Simulation summary

* GeAs4Te7 in C2/m: HSE06 computed least direct gap 0.38 eV
* Ba2BeF6 in C2/c: HSE06 computed least direct gap 9.38 eV
* B1 LaN: HSE06 computed least direct gap 0.79 eV
* Hf<sub>2</sub>BiNaO<sub>6</sub> in R3: HSE06 computed least direct gap 4.62 eV, density 8.44 g/cm³, energy above competing phases 20 meV/atom
* TlSbS<sub>2</sub> in C2/c: HSE06 computed least direct gap 1.67 eV; vs measured: TlSbS2 (P-1): smallest direct gap 1.69 eV (300 K, reflectivity)
* CuBiTeBr<sub>2</sub> in P-3m1: HSEsol computed least direct gap 2.19 eV, computed band gap with spin-orbit coupling 1.22 eV, density 6.11 g/cm³, energy above competing phases 37 meV/atom
* CoFr<sub>2</sub>O<sub>3</sub> in C2/m: r2SCAN+U computed least direct gap 1.58 eV
* CuPS in Pnma: HSE06 computed least direct gap 0.72 eV, density 3.98 g/cm³, energy above competing phases 20 meV/atom
* Na<sub>2</sub>CO<sub>3</sub> in C2/m: HSE06 computed least direct gap 5.83 eV, density 2.54 g/cm³; vs measured: density 2510 kg/m³ (323 to 373 K)
* tetragonal Pb<sub>2</sub>CsBr<sub>5</sub> in I4/mcm: PBE computed least direct gap 3.18 eV
* Al<sub>3</sub>LuSe<sub>6</sub> in P-31c: HSE06 computed least direct gap 3.98 eV
* BiAgF<sub>4</sub> in P4/mmm: HSE06 computed least direct gap 3.91 eV
* rutile-type PdF2 in P42/mnm: r²SCAN computed least direct gap 1.45 eV
* Na<sub>2</sub>Sr<sub>8</sub>Si<sub>3</sub>Bi<sub>2</sub> in R-3m: r²SCAN computed least direct gap 0.73 eV
* monoclinic In<sub>2</sub>Ge<sub>2</sub>O<sub>7</sub>: HSE06 computed least direct gap 3.86 eV; vs measured: band gap 4.43 eV
* Cu<sub>2</sub>As<sub>2</sub>Te<sub>3</sub>I<sub>2</sub> in P-3m1: HSE06 computed least direct gap 1.00 eV
* TaMgBaN<sub>3</sub> in Imm2: HSE06 computed least direct gap 2.40 eV
* ZrPbBa<sub>2</sub>O<sub>5</sub> in Imm2: HSE06 computed least direct gap 4.22 eV, density 6.50 g/cm³
* SnInZnN<sub>3</sub> in Cm: r2SCANh computed least direct gap 0.64 eV, density 6.71 g/cm³
* Fe<sub>3</sub>La<sub>4</sub>O<sub>12</sub> in P-1: r2SCAN+U computed least direct gap 0.50 eV
* K6AsI3 in P-31c: PBE computed least direct gap 0.43 eV
* Ta<sub>2</sub>AcLaO<sub>8</sub> in I-4: HSE06 computed least direct gap 6.52 eV
* CrSrLi<sub>2</sub>N<sub>3</sub> in Pbca: HSE06 computed least direct gap 2.31 eV
* ordered PbI<sub>1.5</sub>Cl<sub>0.5</sub> in R3: PBE computed least direct gap 2.77 eV
* MnKH<sub>2</sub>F<sub>6</sub> in P-1: r2SCAN+rVV10 computed least direct gap 2.40 eV
* LiMnF3 in R3c: r2SCAN+U computed least direct gap 4.55 eV
* Cs<sub>2</sub>O in Pnnm: HSE06 computed least direct gap 2.53 eV; vs measured: Cs2O (R-3m): smallest direct gap 2.2 eV (powder, 4.2 K, optical absorption)
* CsAuO in Cmcm: HSE06 computed least direct gap 2.62 eV
* Cs<sub>2</sub>P<sub>4</sub>Se<sub>11</sub> in C2: HSE06 computed least direct gap 2.50 eV
* K3Se2Cl in P-62m: HSEsol computed least direct gap 1.91 eV, density 2.55 g/cm³, energy above competing phases 68 meV/atom
* VMo3O6 in Pc: r2SCAN+U computed least direct gap 1.34 eV
* ReGaBeO<sub>6</sub> in P1: r2SCAN+rVV10 computed least direct gap 3.93 eV